Calculated properties

compound & symmetry & case & method & remark & result & measured \\
\hline
Fe$_{3}$RuPtNi & P4mm, No. 99 & - & DFT-PBEsol & not the ground state & average volume per atom 12 Å³/atom & - \\
TaCo$_{3}$ & R$\bar{3}$m, No. 166 & +1.5% uniaxial strain along [0001] & DFT-PBEsol & - & N(E) within ~0.4 eV of E$_{F}$ 1.153 states/eV per atom; total energy per atom referenced to zero strain 3.559 meV/atom; uniaxial stress (tension positive) 6.713 GPa & - \\
ScCu$_{2}$GaO$_{4}$ & P$\bar{3}$m1, No. 164 & -1.6% uniaxial strain along [0001] & DFT-PBEsol & - & static ε$_{r}$ 12 & - \\
Nb2CN & R-3m & +1% biaxial strain in the (10-10) plane & DFT-PBEsol & - & unit-cell parameter c 15.48 Å; volumetric mass density 8.017 g/cm³; nearest-neighbor distance averaged over all atoms 2.188 Å; shortest C nearest-neighbour distance 2.161 Å; distance from C to its farthest first-shell neighbor 2.172 Å; relative change in the (10$\bar{1}$0) interplanar spacing -0.684 % & - \\
CsRbZrCl$_{6}$ & F$\bar{4}$3m, No. 216 & - & rSCAN & - & theoretical bandgap energy 4.1 eV & - \\
CsInO$_{2}$ & P6$_{3}$/mmc, No. 194 & at 16 GPa & DFT-PBE & - & electron effective mass m* 0.32 m₀ & - \\
ordered Ga$_{0.5}$Al$_{0.5}$P & R3m, No. 160 & - & DFT-PBE & - & heat of formation -0.5 eV atom⁻¹ & - \\
PdBrCl & Cc, No. 9 & - & optB88-vdW & - & theoretical minimum direct band gap 1.054 eV & - \\
rock-salt TiN & Fm-3m & +0.5% uniaxial strain along [001] & DFT-r2SCAN & - & theoretical bandgap energy 0.0 eV & unstrained TiN (rock-salt (B1), Fm-3m): band gap 0 eV (a metal, no gap) \\
NiAs-type PtSb & P63/mmc & +2% biaxial strain in the (0001) plane & DFT-PBE & - & theoretical bandgap energy 0.0 eV & unstrained PtSb (B8_1, P63/mmc): band gap 0 eV (a metal, no gap) \\
Cu$_{15}$Al$_{4}$ & P4/mmm, No. 123 & +1.5% biaxial strain in the (001) plane & DFT-r2SCAN & - & cell length a 3.666 Å; unit-cell parameter c 17.55 Å; volumetric mass density 7.470 g/cm³; nearest-neighbor distance averaged over all atoms 2.527 Å; shortest Cu nearest-neighbour distance 2.408 Å; distance from Cu to its farthest first-shell neighbor 2.593 Å & - \\
CuSbS$_{2}$ & Pnma, No. 62 & - & B3LYP & - & theoretical minimum direct band gap 2.286 eV & smallest direct gap 1.45 eV (powder, diffuse reflectance) \\
BiSb5Te9 & - & sheet, +1% uniaxial strain in its plane, at right angles to a shortest lattice vector & HSE06@PBE & - & theoretical bandgap energy 1.0 eV & - \\
CdMnTe$_{2}$ & I$\bar{4}$2d, No. 122 & - & SevenNet-l3i5 (machine-learned potential) & not the ground state & θ$_{D}$ from elastic constants 155.2 K & - \\
GaAl6P7 & R3m & - & DFT (LDA) & - & electron effective mass m* 0.33 m₀ & - \\
Fe$_{3}$CoTe$_{4}$ & P$\bar{4}$m2, No. 115 & -3% biaxial strain in the (001) plane & rev-vdW-DF2 & - & cell length a 3.571 Å; unit-cell parameter c 12.96 Å; volumetric mass density 7.402 g/cm³; nearest-neighbor distance averaged over all atoms 2.528 Å; shortest Te nearest-neighbour distance 2.506 Å; distance from Te to its farthest first-shell neighbor 2.576 Å & - \\
Zr$_{2}$GeSiO$_{8}$ & Cmm2, No. 35 & - & DFT-PBEsol & - & average volume per atom 11 Å³/atom & - \\
ZrSi$_{5}$C$_{6}$ & P3m1, No. 156 & - & DFT-PBEsol & - & average volume per atom 11 Å³/atom & - \\
Co2Ni2SiGe & P3m1 & - & PET-OMat-S (machine-learned potential) & without LO-TO splitting & top zone-centre optical mode 354 cm^-1 & - \\
La$_{2}$YLuO$_{6}$ & Pm, No. 6 & -1.6% biaxial strain in the (100) plane & PET-OMat-S (machine-learned potential) & - & average volume per atom 15 Å³/atom & - \\
CdZnSi$_{4}$O$_{10}$ & Amm2, No. 38 & - & DFT-r2SCAN & - & electron effective mass m* 0.44 m₀ & - \\
Si$_{2}$N$_{2}$O & Cmc2$_{1}$, No. 36 & - & DFT (LDA) & - & heat of formation -2.0 eV atom⁻¹ & formation enthalpy -887.5 kJ/mol, or -1.84 eV/atom (sinoite, 298.15 K) \\
3C-SiC & F$\bar{4}$3m, No. 216 & +2% uniaxial strain along [110] & PW91 & - & average volume per atom 11 Å³/atom & unstrained SiC (F-43m): volume 10.35 Å³/atom (diffraction) \\
CsKHfF$_{6}$ & P3m1, No. 156 & - & GW (G₀W₀@PBEsol) & - & theoretical minimum direct band gap 10.70 eV & - \\